Computed values

GaTaOBr4 in P1 | HSE06 | computed bandgap: 1.95 eV
In2PdLa, (001)-oriented film, ~11 Å thick, outermost In replaced by Cd | HISS | computed bandgap: 0.00 eV
Ga2Ti3Hf(010) in Pmc21, 8.3 Å slab | PBEsol | computed bandgap: 0.00 eV
Al2AgTi(110) in P4mm, 4.2 Å slab | r2SCAN+SOC | computed bandgap: 0.00 eV
WSSe in Pnnm | TASK | computed bandgap: 1.42 eV [measured: WSSe (P3m1): optical gap = 1.89 eV (film, 1 layer, 4 K, reflectance contrast and photoluminescence)]
AuZn5 in P-62m, (10-10) surface, 16.5 Å film | HSE03 | computed bandgap: 0.00 eV
InAu12Sb3 in Fmm2 | HSE06 | computed bandgap: 0.00 eV
Ta2WC3 in I4/mmm | HSE06 | computed bandgap: 0.00 eV
SnZnPdIr in I-4m2 | HSE06 | computed bandgap: 0.00 eV
HgGeS, (11-20)-oriented film, ~9 Å thick, outermost Ge replaced by Sn | HSE06 | computed bandgap: 0.88 eV
Pb4MgSe5(100) in C2/m, 6.1 Å slab | HSE06 | computed bandgap: 1.64 eV
Mg3RhCu2 in P4/mmm, (110) surface, 4.4 Å film | r2SCAN+SOC | computed bandgap: 0.00 eV
Al4Ga2Ba(110) in Cmmm, 8.6 Å slab | vdW-DF2 | computed bandgap: 0.00 eV
AgAuZr2(100) in I4/mmm, 8.5 Å slab | PBEsol | computed bandgap: 0.00 eV
Pb2IrCoNb2 in P-4m2 | PBEsol | computed bandgap: 0.86 eV
Cs2SrPb2Se4 in C2/m, (100) surface, 8.3 Å film | PBEsol | computed bandgap: 1.55 eV